DFT results

DFT (PBEsol) run on YSi2TaS8 (space group I-4m2, no. 119) finished: Debye temperature from elastic constants = 374.0 K
DFT (PBEsol) run on ordered BaTe1.5S0.5 (space group P1, no. 1) finished: Debye temperature from elastic constants = 135.0 K
DFT (r2SCAN) run on δ′-NbN, at a pressure of 10 GPa finished: Debye temperature from elastic constants = 786.3 K [observed: NbN (hexagonal epsilon-NbN, P63/mmc) at ambient pressure: Debye temperature 738 K (ceramic, 300 K, from elastic constants, ultrasonic interferometry)]
PET-OMAD-S (machine-learned potential) run on Cd2Be2S3Se (space group Amm2, no. 38) finished: Debye temperature from elastic constants = 321.7 K
DFT (PBEsol) run on Sr2SbBr (space group R-3m) finished: Debye temperature from elastic constants = 181.0 K
hybrid DFT (HSE06) run on Ti2ZnGe (space group P4/mmm) finished: Debye temperature from elastic constants = 472.3 K
SevenNet-l3i5 (machine-learned potential) run on ZrPb3O8 (space group C222, no. 21) finished: Debye temperature from elastic constants = 225.8 K
DFT (PBEsol) run on CsRb2TlCl4 (space group P2/m, no. 10) finished: Debye temperature from elastic constants = 145.2 K
MACE-MPA-0 (machine-learned potential) run on Ga3AlAs2Sb2 (space group Pmm2, no. 25) finished: Debye temperature from elastic constants = 264.6 K
hybrid DFT (HSE06) run on Cs2CdGeS4 (space group I-4, no. 82) finished: Debye temperature from elastic constants = 175.1 K
hybrid DFT (HSE06) run on V2Al3Zn3 (space group C222, no. 21) (remark: doubtful) finished: Debye temperature from elastic constants = 484.8 K
DFT (PBEsol) run on Sn2BO3Br (space group P321, no. 150) finished: Debye temperature from elastic constants = 237.2 K
hybrid DFT (HSE06) run on BaMgAsBr (space group P4/nmm, no. 129) finished: Debye temperature from elastic constants = 207.0 K
DFT (PBEsol) run on FeNiSi8 (space group Cmmm, no. 65) finished: Debye temperature from elastic constants = 620.1 K
hybrid DFT (HSE06) run on Ba2CuSe3 (space group Immm, no. 71) finished: Debye temperature from elastic constants = 216.8 K
DFT (PBEsol) run on K2TlAsCl6 (space group R3, no. 146) finished: Debye temperature from elastic constants = 155.5 K
PET-OMat-S (machine-learned potential) run on B4PAsSb2 (space group Pmm2, no. 25) finished: Debye temperature from elastic constants = 560.8 K
DFT (PBEsol) run on Ti3Ru (space group Fm-3m) finished: Debye temperature from elastic constants = 347.1 K
PET-OMAD-S (machine-learned potential) run on In4AlAs2P3 (space group Imm2, no. 44) finished: Debye temperature from elastic constants = 283.8 K
DFT (PBEsol) run on Lu4S4TeSe (space group C2/m, no. 12) finished: Debye temperature from elastic constants = 237.2 K
DFT (r2SCAN) run on VFeCoIn (space group F-43m) (remark: not the ground state; doubtful) finished: Debye temperature from elastic constants = 307.4 K
DFT (PBEsol) run on ZnIn2SiO6 (space group R3, no. 146) finished: Debye temperature from elastic constants = 466.7 K
DFT (PBEsol) run on CsTl2InCl6 (space group R3) finished: Debye temperature from elastic constants = 94.71 K
HSE06+D3(BJ) run on HfH2SeS (space group C2/m, no. 12) finished: Debye temperature from elastic constants = 215.3 K
DFT (PBEsol) run on α-TiAu finished: Debye temperature from elastic constants = 314.0 K
DFT (PBEsol) run on VW3CN3 (space group Amm2, no. 38) finished: Debye temperature from elastic constants = 645.3 K
DFT (PBEsol) run on Sr3Ga4 (space group Immm, no. 71) finished: Debye temperature from elastic constants = 243.5 K
DFT (LDA) run on CsAgTe (space group P-6m2) finished: Debye temperature from elastic constants = 176.1 K
DFT (PBEsol) run on Ga4PAsSb2 (space group Amm2) finished: Debye temperature from elastic constants = 296.8 K
DFT (PBEsol) run on CsNa2Bi (space group Pmmn, no. 59) finished: Debye temperature from elastic constants = 117.8 K
DFT (PBEsol) run on W2V2CN3 (space group Pm) finished: Debye temperature from elastic constants = 522.6 K
DFT (PBEsol) run on MgHfSe3 (space group R-3, no. 148) finished: Debye temperature from elastic constants = 250.7 K